Calculated properties

[PBE] tetragonal TiZrSr₂O₆ (I4/m, tetragonal), +3% (110) biaxial strain, out-of-plane dimension fixed (remark: doubtful): directionally averaged hole effective mass (harmonic mean) = 1.954 m0, E_strain = 26.32 meV/atom
[PET-MAD-S 1.6 (machine-learned potential)] tetragonal MgLi (P4/mmm, tetragonal) (remark: doubtful): Voigt–Reuss–Hill shear modulus = 15.14 GPa, VRH Young's modulus = 38.16 GPa, Poisson's ratio (Voigt–Reuss–Hill average) = 0.260, vL (polycrystal) = 6.027 km/s, transverse wave speed cT in a polycrystalline solid = 3.432 km/s, θD^el = 417.2 K
[SCAN] cubic RuSi₂ (Fm3̄m, cubic): average volume per atom = 15 Å^3/atom
[r2SCAN] ThTe₂I₂, two-dimensional structure: unit-cell edge length a = 7.852 Å, b-axis lattice constant = 14.43 Å, mean NN distance = 3.005 Å, thickness d from the bottommost to the topmost atom = 4.942 Å
[PBEsol] L21 AlFe₂Mn (remark: not the ground state): net magnetization = 0.5 Bohr magnetons per atom; vs experiment: saturation moment per atom = 0.33 μB (spontaneous magnetisation)
[optB88-vdW] rhombohedral Ge₂BiSb₃Te₈ (R3m, rhombohedral): formation energy per atom = -0.1 eV atom⁻¹
[revPBE] tetragonal Al₄AsSb₃ (I4̄2m, tetragonal), (001) biaxial strain, ε = +2.4%: computed energy band gap = 0.9 eV
[PBEsol] rhombohedral TiBaO₃, (0001) biaxial strain, ε = +4.5%: static dielectric constant = 32; vs experiment: unstrained TiBaO3 (trigonal perovskite, R3m): static permittivity = 500 (173 to 203 K, approximate, below 100 MHz)
[PBEsol] CuPt-ordered Ga₂PAs, cell parameters taken from Al₂PAs: C33 = 152.1 GPa, C44 = 42.05 GPa, Poisson's ratio (Voigt–Reuss–Hill average) = 0.230, vL (polycrystal) = 5.356 km/s, transverse wave speed cT in a polycrystalline solid = 3.172 km/s, θD^el = 375.2 K
[MACE-MPA-0 (machine-learned potential)] orthorhombic Sn₂Cu₃Ag₃ (Pmm2, orthorhombic): average volume per atom = 17 Å^3/atom
[LDA] CdAs2O6 (P-31m), +0.75% biaxial strain in the (0001) plane: E_strain = 1.480 meV/atom, average in-plane normal stress (+ tensile, − compressive) = 2.896 GPa
[HSE06@PBE] orthorhombic CdSeO₃ (Pnma, orthorhombic), +2.25% shear deformation between [010] and [100]: computed minimum direct energy gap = 4.732 eV
[PBEsol] fcc Co: unit-cell edge length a = 3.463 Å, crystallographic density Dx = 9.425 g/cm3, mean NN distance = 2.449 Å; vs experiment: a = 3.544 Å (β, fcc, 298 K), density = 8.8 g/cm³ (fcc, 298 K)
[LDA] rhombohedral Ga₂PSb (R3m, rhombohedral), under 8 GPa pressure: average volume per atom = 22 Å^3/atom
[PBE] orthorhombic NiHo₂S₄ (Pnma, orthorhombic): average volume per atom = 20 Å^3/atom
[PBE] β-NaFeO2-type MgSiN₂: static dielectric constant = 9; vs experiment: static permittivity = 9.5 (powder)
[rev-vdW-DF2] hexagonal B₂NSb (P6̄m2, hexagonal): formation energy per atom = 1.6 eV atom⁻¹
[PBEsol+U] trigonal ZnMgO₂ (P3m1, trigonal): average volume per atom = 12 Å^3/atom
[PBE] monoclinic MnMgOTe (Pm, monoclinic): density of states within about 0.4 eV of the Fermi energy = 0.375 states/eV per atom, spin polarisation near the Fermi level = 1.18 %, maximum local spin moment = 3.796 μB
[LDA] orthorhombic Al₄HgNiMn₂ (Pmmm, orthorhombic): density of states within about 0.2 eV of the Fermi energy = 0.506 states/eV per atom, spin polarisation near the Fermi level = -0.98 %, maximum local spin moment = 2.769 μB
[PBEsol] cubic double perovskite NbYBa₂O₆, (111) biaxial strain, ε = +2%: E_strain = 8.644 meV/atom, average in-plane normal stress (+ tensile, − compressive) = 4.782 GPa
[LAK] CrB-type CaSi: density of states within about 0.2 eV of the Fermi energy = 0.339 states/eV per atom, average Fermi velocity = 4.000 10⁵ m/s
[SevenNet-l3i5 (machine-learned potential)] YHF2 (P4/mmm): C44 = 3.98 GPa, Poisson's ratio (Voigt–Reuss–Hill average) = 0.357
[PBE+U] cubic CrKRb₂F₆ (Fm3̄m, cubic): maximum local spin moment = 2.910 μB
[PBE] monoclinic ZrO₂: computed minimum direct energy gap = 3.663 eV; vs experiment: smallest direct gap = 5.3 eV (monoclinic, electron energy loss spectroscopy)
[r2SCAN] orthorhombic Hg₅SeTe₄ (Imm2, orthorhombic): crystallographic density Dx = 7.704 g/cm3, mean NN distance = 2.776 Å, unit-cell edge length a = 4.604 Å, b-axis lattice constant = 23.00 Å, c = 6.484 Å, average of the 4 shortest interatomic distances from the Hg site = 2.816 Å
[LDA (VWN)] Y2MnCoPb2 (P-4m2): net magnetization = 0.7 Bohr magnetons per atom
[PET-MAD-S 1.6+D3(BJ) (machine-learned potential)] hexagonal SnGe₂ (P6̄m2, hexagonal), (0001) biaxial strain, ε = -1%: E_strain = 2.067 meV/atom, average in-plane normal stress (+ tensile, − compressive) = -1.236 GPa
[r2SCAN] ScLuAl2O6 (P21/c): shortest Al nearest-neighbour distance = 1.734 Å, maximum distance from Al to its first-shell neighbors = 1.865 Å
[PBE] CaAl2ZrO6 (R32): computed minimum direct energy gap = 3.721 eV
[LDA] GaAl2AsSb2 (Imm2): bulk modulus = 61 GPa
[PET-OMAD-S (machine-learned potential)] ZnO, +3% uniaxial deformation along [0001], cell otherwise fixed: E_strain = 6.986 meV/atom, uniaxial normal stress (compression negative) = 6.281 GPa